DFT results

[DFT (r2SCAN)] CuO [P3m1]: mean atomic volume = 11 A^3/atom [observed: CuO (C2/c): volume 10.13 Å³/atom (diffraction)]
[DFT (PBEsol)] Pt₄Ag₃Sn [I4/mmm], (110) plane strained biaxially by -1.2%: mean atomic volume = 16 A^3/atom
[r²SCAN-L] Pb7SnSe8 [Fm-3m], -1% biaxial strain in the (001) plane: mean atomic volume = 29 A^3/atom
[DFT (LDA)] Ga₄NAs₃ [Cm], 10 GPa: mean atomic volume = 17 A^3/atom